With PBEsol, we obtain for gaspéite (NiCO3) a lattice constant a of 4.570 Å and a lattice constant c of 14.500 Å. When it is measured, a = 4.602, c = 14.729 Å (calcite structure, powder, 300 K, energy-dispersive XRD).

With BLYP, we obtain for rhombohedral Sc3CrO6 (R-3, No. 148) a lattice constant a of 8.900 Å and a lattice constant c of 10.370 Å. In the lab, Sc3CrO6 (R-3) shows a = 8.82, c = 10.22 Å.